Calculated properties

MACE-MPA-0 (machine-learned potential) predicts that cubic ZrPtGe [F-43m] (under an applied pressure of 4.5 GPa) has a volume per atom of 19.3 Å³/atom. In the lab, ZrPtGe (Pnma) at ambient pressure shows a volume of 16.91 Å³/atom (295 K, diffraction).

PBEsol predicts that CsAlS2 [C2/c] has an ε∞ (isotropic average) of 3.620 and a zero-frequency electronic refractive index (directional average) of 1.903.

LAK gives tetragonal BaCuGaSi2 [I-4m2] (remark: doubtful: it includes the strain energy of another functional's geometry) a formation energy from the elements of -0.22 eV per atom.

HSEsol gives cubic PtAg3 [Pm-3m] (uniaxial strain ε = +2% along [111]) a calculated Eg of 0.00 eV.

r²SCAN gives cubic CdO [Fm-3m] ((001)-plane biaxial strain: +0.8%) a softest optical mode frequency at q = 0 (negative if unstable) of 241.9 cm-1.

r²SCAN predicts that cubic MgTiCuZn [F-43m] has a formation energy from the elements of -0.12 eV per atom.

PBEsol predicts that cubic Mg7In [Fm-3m] has a Voigt-Reuss-Hill Poisson ratio ν_VRH of 0.262, a longitudinal acoustic velocity (polycrystalline average) of 5.127 km/s, a polycrystalline transverse sound velocity of 2.914 km/s and an elastic-constant Debye temperature TD of 341.6 K.

PET-OMAD-S (machine-learned potential) predicts that ScHf2B6 [P6/mmm] (remark: without LO-TO splitting) has an ω_max(Γ) of 778 cm-1.

HSE06 gives trigonal NiAuPb2 [P-3m1] ((10-10)-plane biaxial strain: -3.6%) (remark: doubtful) an E_strain of 15.26 meV atom⁻¹.

PBEsol gives rhombohedral Y2SbSe [R-3m] a DOS near EF (about ±0.2 eV) of 0.384 states/eV per atom and an average Fermi velocity of 6.303 10⁵ m/s.

HSE06 predicts that Lu2Zr2O7 pyrochlore has a calculated Eg of 4.00 eV.

r²SCAN gives Cs2InAs [Amm2] a volume per atom of 44.3 Å³/atom.

PBEsol gives rhombohedral CaLa2TiO6 [R3] a softest optical mode frequency at q = 0 (negative if unstable) of 88.30 cm-1, an ε∞ (isotropic average) of 5.115, a zero-frequency electronic refractive index (directional average) of 2.262 and a double refraction (ne − no) of -0.077.

PBEsol gives monoclinic Li2In2S3Se [C2] a polycrystalline transverse sound velocity of 2.034 km/s and an elastic-constant Debye temperature TD of 237.8 K.

r²SCAN+rVV10 gives tetragonal Mg2AuRh [P4/mmm] a volume per atom of 15.7 Å³/atom.

HSE06 gives HfV2N [P4/nmm] a volume per atom of 12.6 Å³/atom.

HSE06 predicts that HfScIn [P4/nmm] (remark: without LO-TO splitting) has an ω_max(Γ) of 202 cm-1.

ωB97X predicts that Mg2GeSe4 [Fd-3m] has a calculated Eg of 4.30 eV. As measured, Mg2GeSe4 (orthorhombic, Pnma) has a band gap of 2.02 eV (single crystal).

r²SCAN predicts that Mn5Fe3N2 [I4/mmm] has a mass density of 6.578 g/cm3, a mean nearest-neighbor separation of 2.110 Å, a lattice constant a of 5.524 Å, a lattice constant c of 7.780 Å, a mean Mn–neighbor distance (2 nearest neighbors) of 1.951 Å and a mean Fe–neighbor distance (2 nearest neighbors) of 2.486 Å.

PBEsol gives Nb5VMo2 [C2] (-4.5% uniaxial strain along [100]) a volume per atom of 16.2 Å³/atom.

PBEsol gives tetragonal CrNi5 [P4/mmm] a volume per atom of 10.5 Å³/atom.

HSE06 predicts that orthorhombic VZn5 [Cmmm] has a bulk modulus of 101 GPa.

r²SCAN gives tetragonal BaCuSn3 [I4mm] ((100) plane strained biaxially by +1%, remaining dimensions unchanged) a softest optical mode frequency at q = 0 (negative if unstable) of 65.18 cm-1.

r²SCAN predicts that HfTi2Pt4Bi4 [I-42m] (on the lattice of HfTi2Pt4Sb4) has a calculated minimum direct band gap of 1.244 eV.